1. copper manganese tin telluride (Cu2MnSnTe4) in I-42m: DFT-PBE E_f -0.1 eV/atom
2. Sc2In intermetallic in P63/mmc: DFT-r2SCAN E_f -0.5 eV/atom
3. RuIr intermetallic in P-6m2: PET-OMAD-S (machine-learned potential) V/N 14 Å³/atom
4. NiAs-type manganous oxide: DFT-PBE V/N 11 Å³/atom [observed: MnO (Fm-3m): volume 10.99 Å³/atom (diffraction)]
5. InAlNSb in R3m: DFT-PBEsol (remark: doubtful) average electron speed at the Fermi level 3.924 10⁵ m/s
6. hcp nickel, -2.4% equibiaxial strain in (11-20): DFT-r2SCAN density of electronic states g(E) within roughly 0.2 eV on either side of the Fermi level 1.798 states/eV per atom, average electron speed at the Fermi level 2.377 10⁵ m/s, spin polarization near the Fermi level -84.04 %, highest spin moment of any atom 0.712 Bohr magnetons, total energy per atom referenced to zero strain 15.98 meV atom⁻¹, average in-plane stress (tensile positive) -7.833 GPa [observed: unstrained Ni (Fm-3m): ordered moment 0.6 μB (for Ni, reduced to saturation at 0 K)]
7. BiAsSe2Te in R3m: PBE+D3(BJ) E_f -0.2 eV/atom
8. Nb2TaMoP4 in P-6m2: DFT-PBE V/N 16 Å³/atom